rev-vdW-DF2 run on hexagonal Au3 Cs1 (P-62m, No. 189) finished: E_form = -0.20 eV atom⁻¹
DFT-HSE06 run on monoclinic Bi1 Na2 Nb1 O6 (P2_1/c, No. 14) finished: E_form = -1.80 eV atom⁻¹
r2SCAN+U run on monoclinic Cu1 Hg3 O4 (C2/c, No. 15) finished: E_form = -0.52 eV atom⁻¹
DFT-r2SCAN run on orthorhombic F2 Mg1 O2 Sn1 (Pca2_1, No. 29) finished: E_form = -2.76 eV atom⁻¹
DFT-r2SCAN run on tetragonal Li1 O2 Sc1 (I4_1/amd, No. 141) finished: E_form = -3.26 eV atom⁻¹
DFT-r2SCAN run on orthorhombic Al9 Lu2 Rh3 (Cmcm, No. 63) finished: E_form = -0.87 eV atom⁻¹
r2SCAN+rVV10 run on trigonal Mg5 O1 S4 (P3m1, No. 156) finished: E_form = -1.80 eV atom⁻¹
r2SCAN+rVV10 run on triclinic Ba4 Bi2 Cd2 O12 (P1, No. 1) finished: E_form = -1.91 eV atom⁻¹
r2SCAN+rVV10 run on tetragonal O4 Sr1 W1 (I4_1/amd, No. 141) finished: E_form = -2.86 eV atom⁻¹ [expt.: O4 Sr1 W1 (I41/a): formation enthalpy -398.3 kcal/mol, or -2.879 eV/atom (298 K)]
DFT-r2SCAN run on Na2NiTiO4 (P2/m) finished: E_form = -2.27 eV atom⁻¹
DFT-r2SCAN run on orthorhombic Cr1 Mg1 Rh1 S4 (Imma, No. 74) finished: E_form = -1.06 eV atom⁻¹
r2SCAN+rVV10 run on trigonal Na1 Pr1 Se3 Sn1 (P3m1, No. 156) finished: E_form = -1.42 eV atom⁻¹
DFT-r2SCAN run on monoclinic B2 Mg2 O12 Te1 Zr2 (C2, No. 5) finished: E_form = -2.74 eV atom⁻¹
r2SCAN+U run on tetragonal Mn3 O8 Ta2 (I4_1/a, No. 88) finished: E_form = -2.68 eV atom⁻¹
DFT-r2SCAN run on triclinic La12 O42 Ti1 V13 (P1, No. 1) finished: E_form = -3.26 eV atom⁻¹
DFT-r2SCAN run on AlTaN2 (P63/mmc) finished: E_form = -1.38 eV atom⁻¹
r2SCAN+U run on monoclinic Ca1 Cu8 K22 O16 (C2, No. 5) finished: E_form = -1.29 eV atom⁻¹
DFT-r2SCAN run on rhombohedral Al1 As1 S1 Zn1 (R3m, No. 160) finished: E_form = -0.80 eV atom⁻¹
DFT-r2SCAN run on tetragonal B1 Nb2 (I4/m, No. 87) finished: E_form = -0.53 eV atom⁻¹
DFT-r2SCAN run on TiTc2Al (Fm-3m) finished: E_form = -0.41 eV atom⁻¹
DFT-r2SCAN run on Cu2MnGe (I4/mmm) finished: E_form = -0.01 eV atom⁻¹
DFT-r2SCAN run on MnTe (Pm-3m) finished: E_form = -0.01 eV atom⁻¹ [expt.: MnTe (P63/mmc): formation enthalpy -111.3 kJ/mol (powder, 298 K, calorimetry)]
DFT-r2SCAN run on monoclinic O11 Y2 Zr4 (Cm, No. 8) finished: E_form = -3.81 eV atom⁻¹
DFT-PBEsol run on cubic Re1 Tc1 W2 (Fm-3m, No. 225) finished: E_form = 0.09 eV atom⁻¹